Computed values

| crystal | symmetry | system | method | remark | result | lab value |
|---|---|---|---|---|---|---|
| ordered CdS0.25Se0.75 | Cm | +1% axial strain in the [010] direction | RPBE | - | mh* (harmonic average over directions) 0.265 m₀; strain-induced change in total energy 0.381 meV atom⁻¹; uniaxial normal stress (compression negative) 0.405 GPa | - |
| cubic perovskite CsCdF3 | - | - | r2SCAN meta-GGA | - | VRH shear modulus G 28.58 GPa; Hill-averaged Young's modulus 74.90 GPa; C11 118.5 GPa; C12 39.37 GPa; C44 22.94 GPa | shear modulus 28.04 GPa (cubic perovskite, 298 K, Hill average of single-crystal elastic constants, ultrasonic pulse), C11 107.8 GPa (elastic wave velocities), C12 40.5 GPa (elastic wave velocities), C44 25 GPa (elastic wave velocities) |
| TaWS4 | P2/m | - | DFT-LDA | doubtful: it includes the strain energy of another functional's geometry | enthalpy of formation -0.98 eV atom⁻¹ | - |
| TaTi7Si8 | Pmmm | - | DFT (PBE) | - | calculated energy band gap 0.00 eV | - |
| cubic BaSnO3 | Pm-3m | - | r2SCAN meta-GGA | - | volume per atom 14.1 Å³ per atom | volume 13.87 Å³/atom (diffraction) |
| GdCo3B2 | P6/mmm | +3% strain along [0001], no Poisson relaxation | LDA (VWN) | - | DOS near EF (about ±0.2 eV) 0.612 states/eV per atom; spin polarization near the Fermi level 1.00 %; maximum site-projected spin moment 6.912 μB | - |
| Ga2SeS | R3m | - | PBE+D3(BJ) | - | mh* (harmonic average over directions) 0.301 m₀ | - |
| ordered Sn0.375Si0.125Ge0.5 | R3 | (0001) biaxial strain, ε = +2% | MACE-MPA-0 (machine-learned potential) | - | volume per atom 25.7 Å³ per atom | - |